At the r2SCAN+rVV10 level, V₂SmK₂RbO₈ in P3̄m1 shows a bulk modulus of 51 GPa.

According to r2SCAN+rVV10, magnesium silver antimonide (MgAgSb) in F4̄3m has an energy of formation of -0.23 eV/atom.

According to HSE, mercury indium sulfide (HgIn₂S₄) in Fd3̄m has a computed band gap of 1.50 eV. Experimentally, HgIn2S4 (Fd-3m) has a band gap of 1.67 eV (10 K, optical transmission).

At the r²SCAN level, BaCuSF in Cmcm shows a density of 4.64 g/cm³ and a cohesive energy of 4.71 eV/atom.

According to DD-r2SCANH with spin-orbit coupling, antifluorite Na₂Po has a computed band gap of 2.04 eV.

At the r²SCAN level, hexagonal MgCsCl₃ in P6₃/mmc shows a computed least direct gap of 6.09 eV. In experiments on it, the band gap is 8.5 eV.

At the r²SCAN level, AlBiTeO₆ in P312 shows a net moment of 0.00 μB/atom.

According to r2SCAN+U+rVV10, cobalt chromium iodide (CoCrI₄) in Pc (remark: the magnetic order is undecided) has a net moment of 0.17 μB/atom.

At the r2SCAN+rVV10 level, SOF₂ in P2₁ shows a volume of 14.9 Å³/atom.

According to r2SCAN+U, AlMoF6 in C2/m has a net moment of 0.00 μB/atom.

According to r²SCAN, manganese thorium telluride (MnThTe₃) in Cmcm has a net moment of 0.00 μB/atom.

According to DD-r2SCANH with spin-orbit coupling, NaCuTe in P4/nmm has a computed band gap of 1.82 eV.

According to r²SCAN, Y2VO4(AsO4) in I-4m2 has an energy of formation of -2.96 eV/atom.

At the HSE level, lithium aluminum molybdenum oxide (Li₂AlMoO₄) in P2/c shows an energy of formation of -2.34 eV/atom.

At the r²SCAN level, BaSbO₃ in Fm3̄m shows a volume of 15.3 Å³/atom.

According to GGA-PBE, V₁₃Ga₃ intermetallic in Fm3̄ has a volume of 13.6 Å³/atom.

According to r2SCAN+U, Na3Cr4O12 in P1 has a density of 2.85 g/cm³ and an energy above competing phases of 20 meV/atom.

According to r²SCAN, LiBe5 in F-43m has a net moment of 0.00 μB/atom.

At the r²SCAN level, CaPb intermetallic in Cmcm shows a volume of 31.8 Å³/atom.

At the r2SCAN+rVV10 level, HgCdS2 in P3m1 shows a bulk modulus of 62 GPa.

At the r2SCAN+U level, Li5Ni2F12 in C2 shows an energy of formation of -2.49 eV/atom.

At the HSE level, TlOF in Pca21 shows a computed least direct gap of 0.61 eV.

According to r2SCAN+rVV10, Li2ReI6 in R32 has an energy of formation of -0.58 eV/atom.

At the r2SCAN+rVV10 level, β-K₂Te₂ shows an energy of formation of -1.00 eV/atom.